At the hybrid DFT (HSE06) level, triclinic W$_2$CuLaO$_8$ (#2) shows a computed band gap E$_g$ of 2.70 eV. At the hybrid DFT (HSE06) level, FeO (C2/c) shows a computed band gap E$_g$ of 2.29 eV. At the r2SCAN+rVV10 level, orthorhombic Si$_2$Se (#63) shows a computed band gap E$_g$ of 0.00 eV. At the DFT (r2SCAN) level, trigonal Cu$_3$LaSe$_3$ (#162) shows a computed band gap E$_g$ of 1.34 eV. In the lab, In0.5Ga0.5N (alloy, wurtzite, P63mc) shows a band gap of 1.75 eV (film, 295 K, optical absorption). At the hybrid DFT (HSE06) level, tetragonal GaInN$_2$ (#122) shows a computed band gap E$_g$ of 1.50 eV. At the hybrid DFT (HSE06) level, Tl2CdTe2 (P21/c) shows a computed band gap E$_g$ of 1.43 eV. At the B3LYP level, monoclinic Ti$_{15}$ZrPb$_8$O$_{48}$ (#8) shows a computed band gap E$_g$ of 2.47 eV. According to hybrid DFT (HSE06), Ga8P8Se31S (P1) has a computed band gap E$_g$ of 2.19 eV.